Compound, Space group, System, experimental value, Theory, Remark, Calculated energy gap [eV]
Y5Mo2O12, "C2/m, monoclinic", -1.5% axial strain in the [100] direction, -, r2SCAN, -, 0.36
ScSbSeTe2, "R3m, rhombohedral", -, -, SCAN+rVV10, -, 0.59
N2S7, "P-1, triclinic", -, -, rev-vdW-DF2, -, 1.70
GdC2, "C2/c, monoclinic", -, -, HSE12s, -, 0.00
Cu2CdGeS4, "P1, triclinic", -, "Cu2CdGeS4 (orthorhombic wurtzite-like, Pmn21): band gap = 2.05 eV (quoted from earlier experiment)", SCAN0, -, 2.43
In4NAs3, "P3m1, trigonal", -, -, LDA, -, 0.00
C7H6ClNO2, "P-1, triclinic", at p = 6 GPa, -, LDA, -, 3.08
Co5Cu7, "Cmmm, orthorhombic", -, -, optB88-vdW, -, 0.00
Zr2Mo2CrC5, "R3m, rhombohedral", +1% axial strain in the [0001] direction, -, HSE06, -, 0.00
Pb5GeO8, "P-1, triclinic", biaxially strained by +1% in the (001) plane, -, HSE06, -, 3.26
SiI3At, "Pmn2_1, orthorhombic", -, -, r2SCAN+D3(BJ), -, 2.39
Ge6Si5C3, "Cm, monoclinic", "[001] axis strained by +2%, remaining dimensions unchanged", -, PBEsol, -, 0.00
In2Ga2AlSb5, C2, -, -, PBEsol, doubtful: it relaxed to a cell whose proportions differ from the given one's by over 8%, 0.04
Sr2ZrTiO6, P4/mmm, -, -, PBEsol, -, 1.84
HfFe5, F-43m, "+2% biaxial strain in the (001) plane, other dimensions held", -, PBEsol, -, 0.00
NbB2, "P6_3/mmc, hexagonal", -, "NbB2 (P6/mmm): band gap = 0 eV (a metal, no gap)", r2SCAN, -, 0.00